Crystal & Space group & Case & Theory & Result & measured \\
\hline
CaLa2NiPt8 & R-3m & - & DFT-r2SCAN & states at Fermi level with spin-orbit coupling 0.60 per eV per atom; cohesive energy with spin-orbit coupling 5.45 eV/atom & - \\
Heusler Pd2ZrSn & - & Sn-119 Moessbauer spectrometry & DFT-r2SCAN & isomer shift against CaSnO3 or SnO2 (Sn) 1.37 mm/s; quadrupole splitting (Sn) 0.00 mm/s & - \\
CoGa2F9 & C2/m & - & r2SCAN+U & elastic constant (C11) 175 GPa; elastic constant (C12) 62.1 GPa; elastic constant (C13) 88.4 GPa; elastic constant (C22) 191 GPa; elastic constant (C23) 93.0 GPa; elastic constant (C33) 151 GPa & - \\
LiNbO3-type MgTiO3 & - & - & DFT-r2SCAN & bulk modulus 176 GPa & MgTiO3 (R-3): bulk modulus 161 GPa (single crystal, high-pressure single-crystal X-ray diffraction) \\